Simulation summary

Ni2 Si1 Zn1 (Fm-3m, cubic)
functional: DFT (r2SCAN)
heat of formation: -0.4 eV atom⁻¹

Dy2 O2 Te1 (Pnma, orthorhombic), no spin
functional: DFT (r2SCAN)
heat of formation: -3.3 eV atom⁻¹

Li1 Pb2 Sb1 Te4 (C2/m, monoclinic)
functional: r2SCAN+rVV10
heat of formation: -0.5 eV atom⁻¹

α-Si3N4 (P31c, trigonal)
functional: DFT (r2SCAN)
heat of formation: -1.3 eV atom⁻¹
experimental value: formation enthalpy -828.7 kJ/mol, or -1.227 eV/atom (powder, 298.15 K, fluorine combustion calorimetry)

RbTa2S4 (Pmm2)
functional: DFT (r2SCAN)
heat of formation: -1.4 eV atom⁻¹

LiTlO2 (I41/amd)
functional: vdW-DF-cx
heat of formation: -1.2 eV atom⁻¹

B2 Ir3 U1 (P6/mmm, hexagonal)
functional: r2SCAN+rVV10
heat of formation: -0.6 eV atom⁻¹

Sb2 Ti1 V1 Zr2 (P-4m2, tetragonal)
functional: DFT (r2SCAN)
heat of formation: -0.6 eV atom⁻¹

Cl6 Li2 Te1 (P-31m, trigonal)
functional: vdW-DF-cx
heat of formation: -1.3 eV atom⁻¹

F1 Mg1 Rb1 S1 (P3m1, trigonal)
functional: DFT (r2SCAN)
heat of formation: -2.3 eV atom⁻¹

K1 Na2 Nb1 O4 (I-42m, tetragonal)
functional: DFT (r2SCAN)
heat of formation: -2.4 eV atom⁻¹

Hg2 S6 Ta3 (P-6m2, hexagonal)
functional: vdW-DF-cx
heat of formation: -0.9 eV atom⁻¹

Ti3N3ICl2 (Pmmm)
functional: optB86b-vdW
heat of formation: -1.5 eV atom⁻¹

RbCa(CO3)F (P-6m2)
functional: DFT (r2SCAN)
heat of formation: -2.6 eV atom⁻¹

B2 Na1 P2 (Pmm2, orthorhombic)
functional: DFT (r2SCAN)
heat of formation: -0.2 eV atom⁻¹

Li1 O5 Si1 U1 (Pnma, orthorhombic)
functional: DFT (r2SCAN)
heat of formation: -3.1 eV atom⁻¹

Cd2 Mg1 O6 Te1 (P21/c, monoclinic)
functional: DFT (r2SCAN)
heat of formation: -1.7 eV atom⁻¹

O2 Te1 Th2 (I4/mmm, tetragonal)
functional: DFT (PBEsol)
heat of formation: -2.7 eV atom⁻¹

SrOsH8 (Ccce)
functional: r2SCAN+rVV10
heat of formation: -0.4 eV atom⁻¹

Nb2 O6 Sr1 (P-3, trigonal)
functional: hybrid DFT (HSE06)
heat of formation: -3.0 eV atom⁻¹

P1 S4 Tl3 (R3m, rhombohedral)
functional: r2SCAN+rVV10
heat of formation: -0.5 eV atom⁻¹

Cl2 Se2 (P21/c, monoclinic)
functional: r2SCAN+D4
heat of formation: -0.3 eV atom⁻¹

cementite-type Pd3P
functional: DFT (r2SCAN)
heat of formation: -0.5 eV atom⁻¹

Nb9 O25 P1 (C2, monoclinic)
functional: r2SCANh
heat of formation: -2.9 eV atom⁻¹

N3 Ta1 Th1 (R3c, rhombohedral)
functional: DFT (r2SCAN)
heat of formation: -1.7 eV atom⁻¹

Al4 Cu1 (P4/mcc, tetragonal)
functional: DFT (PBE)
heat of formation: 0.0 eV atom⁻¹

Rh2BeSi (Fm-3m)
functional: DFT (r2SCAN)
heat of formation: -0.9 eV atom⁻¹

Ca1 K2 O4 Zr1 (C2/m, monoclinic)
functional: DFT (r2SCAN)
heat of formation: -2.8 eV atom⁻¹

CaMn5As4 (P-3m1)
functional: DFT (r2SCAN)
heat of formation: -0.7 eV atom⁻¹

Se6 Zn1 (C2, monoclinic)
functional: DFT (r2SCAN)
heat of formation: -0.1 eV atom⁻¹

Er1 I1 Se1 (Pmmn, orthorhombic)
functional: r2SCAN+rVV10
heat of formation: -1.9 eV atom⁻¹

Na1 Pb2 Sn1 (P4/mmm, tetragonal)
functional: r2SCAN+rVV10
heat of formation: -0.1 eV atom⁻¹